We ran WC on 2H-gallium(III) phosphide (+1.5% biaxial strain in the (0001) plane) and found that its theoretical energy band gap is 1.00 eV. Experimentally, GaP (P63mc) has a band gap of 2.19 eV (nanostructure, film, 10 K, photoluminescence excitation).
When La2RuTiO6 (Fm-3m) (at 5 GPa) is calculated with PBE0, the theoretical lowest direct bandgap is 2.844 eV.
When a sheet of GeBi2Te4 is calculated with PBE (remark: without LO-TO splitting), the highest phonon wavenumber at q = 0 (without LO–TO splitting) is 148 cm⁻¹.
When ZrOs (Pm-3m) is calculated with PBEsol, the density of electronic states g(E) within roughly 0.2 eV on either side of the Fermi level is 0.239 states/eV per atom.
We ran PBE on Cu2SSe (P3m1) (-0.75% uniaxial strain along [0001]) and found that its density of electronic states g(E) within roughly 0.4 eV on either side of the Fermi level is 0.355 states/eV per atom, its elastic strain energy is 0.485 meV per atom and its σ_uniaxial (tensile > 0) is -0.940 GPa.
We ran PBE on ScInN2 (R-3m) (+1.5% uniaxial strain along [0001]) (remark: without LO-TO splitting) and found that its highest phonon wavenumber at q = 0 (without LO–TO splitting) is 557 cm⁻¹.
We ran PBE on scheelite-type NaO4I (I41/a) (remark: doubtful) and found that its orientationally averaged effective hole mass (harmonic average) is 6.622 m₀.
We ran LDA on indium(III) antimonide-I and found that its compression modulus is 46 GPa. In experiments on it, the bulk modulus is 46.7 GPa.
We ran PET-OMat-S (machine-learned potential) on NiGeSTe (R3m) and found that its C44 is 38.35 GPa, its ν_H is 0.313, its longitudinal wave speed c_L in a polycrystal is 4.093 km/s, its transverse acoustic velocity v_T in polycrystalline form is 2.135 km/s and its Θ_D (elastic) is 266.5 K.
We ran WC on BaCuSeF (P4/nmm) (remark: without LO-TO splitting) and found that its highest phonon wavenumber at q = 0 (without LO–TO splitting) is 287 cm⁻¹.
When LiMn2InTe4 (I-42m) is calculated with PBE, the m_e* is 0.80 m₀.
When TaTiWC3 (I4mm) is calculated with PET-OMat-S (machine-learned potential), the compression modulus is 317 GPa.
When a 2D slab of TaMo3Te8 is calculated with PBEsol+SOC, the electron work function is 4.92 eV.
We ran rev-vdW-DF2 on NiO (nickel(II) oxide) (P4/nmm) and found that its enthalpy of formation is -0.64 eV atom⁻¹. Experimentally, NiO (Fm-3m) has a formation enthalpy of -244 kJ/mol (298 K).
When Sn2ZrTiO6 (Amm2) is calculated with HSE06, the theoretical energy band gap is 3.06 eV.
When CrMnB8 (C2/m) (+0.5% biaxial strain in the (001) plane) is calculated with PBEsol, the longest B–neighbour distance in the first coordination sphere is 2.200 angstrom and the lattice strain Δd/d_0 of the (001) planes is -0.263 %.
When Fe2O3 (iron(III) oxide) (R-3c) (+1.6% biaxial strain in the (0001) plane) is calculated with PBEsol (remark: doubtful: the run may have ended in a false, metastable or unconverged electronic or spin state), the lattice strain Δd/d_0 of the (0001) planes is -1.907 %.
We ran LDA on InGaAlAs3 (P3m1) (remark: doubtful: the gap is so narrow that the bands may be crossed or inverted) and found that its theoretical energy band gap is 0.12 eV.
When Fe2IrPdNi4 (Pmmm) is calculated with PET-OMat-S (machine-learned potential) (remark: without LO-TO splitting), the highest phonon wavenumber at q = 0 (without LO–TO splitting) is 254 cm⁻¹.
We ran TPSS on Li5MoNAs2 (P4/mmm) and found that its enthalpy of formation is -0.49 eV atom⁻¹.
When AgInSn (I4mm) is calculated with PBEsol (remark: doubtful), the density of electronic states g(E) within roughly 0.2 eV on either side of the Fermi level is 0.459 states/eV per atom and the mean magnitude of the group velocity on the Fermi surface is 10.62 10⁵ m/s.
When InGaAlSb3 (P3m1) is calculated with MACE-MPA-0 (machine-learned potential), the enthalpy of formation is -0.14 eV atom⁻¹.
When Ca2TiCrO6 (P4/mmm) is calculated with PW91, the density of electronic states g(E) within roughly 0.2 eV on either side of the Fermi level is 0.313 states/eV per atom, the spin polarization near E_F is 95.48 % and the highest spin magnetic moment among all atomic sites is 1.776 Bohr magnetons.
When Sr2TiSnO6 (P4/mmm) is calculated with LAK, the theoretical lowest direct bandgap is 3.090 eV.